Compound; Space group; Case; Functional; Volume [Å³ per atom]; experiment
SnSi3O8; Cmmm; -; PBE+U; 9.1; -
scandium indium nitride (Sc5InN6); No. 10; (001) in-plane biaxial strain of +1.6%; r²SCAN; 11.9; -
YInGa2O6; R3; +3% biaxial strain in the (10-10) plane; PBE; 12.4; -
zinc-blende GaN; F-43m; -; PBE+D3(BJ); 12.0; GaN (P63mc): volume = 11.52 Å³/atom (diffraction)